## wurtz-stannite Ag2CdSiS4, biaxial ε_∥ = +1.6%, (010) plane
B1WC results
calculated band gap: 2.09 eV
lab value: unstrained Ag2CdSiS4 (Pmn21): band gap 2.56 eV (powder, diffuse reflectance)

## Bi4S3 (R-3m)
HSE06+D3(BJ) results
calculated band gap: 0.00 eV

## ScZr2MgN (P4/mmm), under biaxial strain of +2.4% in the (001) plane, other dimensions fixed
DFT-HSE06 results
calculated band gap: 0.00 eV

## W2SO5 (P4mm), biaxial ε_∥ = +1.5%, (110) plane
PBE0 results
calculated band gap: 2.36 eV